Simulation summary

When C₄H₉N (P2₁/c) (under +4.5% shear between [100] and [010]) is calculated with HSE06+D3 (remark: doubtful: the cell may not be fully relaxed), the computed E_gap is 5.61 eV.

When Li7Ag2 (P-31m) is calculated with LDA, the mean atomic volume is 15.9 Å³ per atom.

When wurtzite zinc selenide (initially wurtzite) is calculated with PBEsol, the formation energy is -0.67 eV/atom. In the lab, ZnSe (F-43m) shows a formation enthalpy of -163 kJ/mol.

When Y₄GeBiSe₂ (Imma) (Imma atomic arrangement with 46% mixed pairs) is calculated with PBEsol, the DOS within ~0.4 eV of EF is 0.288 states/eV per atom and the energy difference ΔE with respect to the P2/m ordered configuration is 0.717 meV per atom.

When Ag₂InGaSeTe₃ (Cm) (Cm atomic arrangement with 50% mixed pairs) is calculated with r2SCAN, the mean atomic volume is 30.9 Å³ per atom.

We ran rMGGAC on nitrogen dioxide (P2₁/c) (remark: doubtful) and found that its hole effective mass (harmonic mean over directions) is 1.364 m_e.

When Ni2AgCu5 (C2/m) (-2% biaxial strain in the (010) plane) is calculated with r2SCAN, the total magnetic moment per atom is 0.09 μB per atom.

We ran SevenNet-0 (machine-learned potential) on LaPd₅ (F-43m) (remark: without LO-TO splitting) and found that its highest phonon wavenumber at q = 0 (without LO–TO splitting) is 259 cm⁻¹.

We ran HSE12s on KHgBr₃ (Pm-3m) and found that its lowest optical phonon frequency at Γ (imaginary shown as negative) is -40.52 cm⁻¹.

We ran EAM (force field) on TiMo₆ (Fmmm) and found that its mean atomic volume is 15.9 Å³ per atom.

When Ca₄HfZr₃S₁₂ (Pm) is calculated with r2SCAN, the formation energy is -2.04 eV/atom.

When Cd4Hg4Se7Te (Pmm2) is calculated with PET-OMat-S (machine-learned potential), the bulk elastic modulus is 41 GPa.

When CoAuInSb (P-1) is calculated with r2SCAN, the mean atomic volume is 19.7 Å³ per atom.

When EuFCl (P4/nmm) (+1% uniaxial strain along [001]) is calculated with PBEsol, the largest local spin magnetic moment μ_spin is 6.672 Bohr magnetons, the ΔE vs. the undeformed cell is 0.231 meV per atom and the uniaxial stress (tension positive) is 0.540 GPa.

When Cr₅Cu (P4/mmm) is calculated with r²SCAN+rVV10, the formation energy is 0.42 eV/atom.

We ran r²SCAN+rVV10 on PbSnTe₂ (P-1) (ordered, space group P-1) (remark: doubtful: it includes the strain energy of another functional's geometry) and found that its energy difference ΔE with respect to the Amm2 ordered configuration is 2.372 meV per atom.

When FeZn2Al6 (P-62m) (+0.5% biaxial strain in the (0001) plane) is calculated with PET-OMat-S (machine-learned potential), the mean atomic volume is 15.2 Å³ per atom.

When TlZnI₃ (C2/m) is calculated with r²SCAN+rVV10, the mean atomic volume is 38.1 Å³ per atom.

We ran PBEsol on Sc₂SbSe (R-3m) and found that its elastic modulus C13 is 61.49 GPa, its elastic modulus C33 is 123.6 GPa, its elastic modulus C44 is 66.81 GPa, its isotropic Poisson ratio (VRH) is 0.257, its isotropic aggregate VP is 5.065 km/s and its polycrystalline transverse sound velocity is 2.899 km/s.

We ran PBEsol on Sr₂ZnSb₂ (Cmc2₁) and found that its ΘD (elastic) is 209.5 K. Measurements on Sr2ZnSb2 (P63/mmc) find a Debye temperature of 227 K (polycrystal, from elastic constants, from room-temperature ultrasonic sound velocities).

We ran LC-ωPBE on C₃H₃BrN₂O₃ (P2₁/m) and found that its computed E_gap is 9.58 eV.

We ran r2SCAN on α-niobium dioxide (I4₁/a) and found that its mean atomic volume is 11.8 Å³ per atom. As measured, it has a volume of 11.68 Å³/atom (diffraction).

We ran vdW-DF-cx on ordered Hf₀.₂₅Ti₀.₇₅Si (Pmmm) (-3% axial strain along [100] at fixed cross-section) and found that its computed E_gap is 0.00 eV.

When Ti₃Co₄Ag (R-3m) is calculated with PET-OMat-S (machine-learned potential), the isotropic shear modulus μ (Hill approximation) is 50.14 GPa, the modulus of elasticity (Hill average) is 136.2 GPa, the elastic modulus C11 is 251.2 GPa, the elastic modulus C12 is 127.7 GPa, the elastic modulus C13 is 113.2 GPa and the elastic modulus C33 is 236.3 GPa.